Simulation summary

- InAl3O6 (space group R3), R3 order with 50% unlike pairs: MACE-MPA-0 (machine-learned potential) volume 9.7 Å³ per atom
- PtReSe4 (space group P3m1), at 3 GPa: rev-vdW-DF2 volume 20.3 Å³ per atom
- VNi2B12 (space group C2/c): GGA-PBE volume 7.7 Å³ per atom
- HfTi3O8 (space group No. 21), +2.25% uniaxial strain parallel to [100]: GFN1-xTB (tight binding) volume 10.8 Å³ per atom
- Mn3AlC (space group Pm-3m), at 5 GPa: RPBE volume 11.0 Å³ per atom
- FeCo2NiB4 (space group Pm): GGA-PBEsol volume 7.6 Å³ per atom
- MoSeTe (space group No. 186), +0.5% (0001) biaxial strain: PBE+D2 volume 23.0 Å³ per atom
- fluorite-type AuIn2: GGA-PBE volume 24.7 Å³ per atom [lab value: volume = 22.91 Å³/atom (diffraction)]
- Cu3N (space group No. 221), -1.2% uniaxial strain parallel to [001]: GGA-PBEsol volume 13.5 Å³ per atom [lab value: unstrained Cu3N (Pm-3m): volume = 13.87 Å³/atom (diffraction)]
- Hf5CN4 (space group No. 166), -0.75% uniaxial strain parallel to [1-100]: PET-MAD-S 1.6 (machine-learned potential) volume 11.8 Å³ per atom
- GaAl3O6 (space group No. 146), +4.5% uniaxial strain parallel to [0001]: PET-OMAD-S (machine-learned potential) volume 9.1 Å³ per atom
- PbSiPAs (space group No. 160): rev-vdW-DF2 volume 23.5 Å³ per atom
- MgB2H8 (space group No. 102): GGA-PBEsol volume 8.4 Å³ per atom
- EuZnS2 (space group No. 62): PBE+U volume 22.9 Å³ per atom
- Cd3Zn3C2Se2 (space group No. 35): PET-MAD-S 1.6 (machine-learned potential) volume 18.6 Å³ per atom
- tetragonal WSi2 (space group No. 139), -1.2% (001) biaxial strain: LAK volume 13.2 Å³ per atom [lab value: unstrained WSi2 (I4/mmm): volume = 13.48 Å³/atom (diffraction)]
- ZnSO4 (space group No. 62), -3% (100) biaxial strain: PET-MAD-S 1.6 (machine-learned potential) volume 11.0 Å³ per atom [lab value: unstrained ZnSO4 (Pnma): volume = 11.55 Å³/atom (diffraction)]
- orthorhombic SiSe2: PBE+D3 volume 28.6 Å³ per atom [lab value: volume = 28.28 Å³/atom (diffraction)]
- 2H delafossite CuAlO2: rigid-ion Morse (force field) volume 9.8 Å³ per atom [lab value: volume = 9.99 Å³/atom (diffraction)]
- BaSrTi2O6 (space group No. 123), -1.5% (110) biaxial strain: rigid-ion Morse (force field) volume 12.2 Å³ per atom
- Cu3Zn2 (space group No. 166), +1.5% (0001) biaxial strain: GGA-PBE volume 13.2 Å³ per atom
- HfTiO4 (space group P21), +1% uniaxial strain along [100]: PET-MAD-S 1.6+D3(BJ) (machine-learned potential) volume 10.6 Å³ per atom
- Cd3Ga2O6 (space group No. 160), +1.5% uniaxial strain parallel to [11-20]: MACE-MPA-0 (machine-learned potential) volume 13.8 Å³ per atom
- In2GaP3 (space group No. 156): GFN1-xTB (tight binding) volume 24.9 Å³ per atom
- calcite-type MnCO3: PET-OMat-S (machine-learned potential) (remark: not the ground state) volume 10.8 Å³ per atom [lab value: volume = 10.32 Å³/atom (diffraction)]
- zinc-blende LiBr: vdW-DF2 volume 26.9 Å³ per atom [lab value: LiBr (Fm-3m): volume = 20.81 Å³/atom (diffraction)]
- InW3 (space group No. 225): GGA-PBEsol volume 16.6 Å³ per atom
- AgAuSn6Bi2 (space group No. 3): PET-OMat-S (machine-learned potential) volume 27.4 Å³ per atom
- La2Y2N3F3 (space group No. 6), -0.8% uniaxial strain parallel to [001]: SevenNet-0 (machine-learned potential) volume 17.4 Å³ per atom
- Pb2HfSnO6 (space group No. 225), external pressure of 4.5 GPa: r²SCAN volume 13.4 Å³ per atom
- FeCoSi (space group No. 164), +1.2% (0001) biaxial strain: GGA-PBE volume 11.1 Å³ per atom
- InS (space group No. 186): MACE-MPA-0 (machine-learned potential) volume 28.0 Å³ per atom [lab value: InS (Pnnm): volume = 23.29 Å³/atom (diffraction)]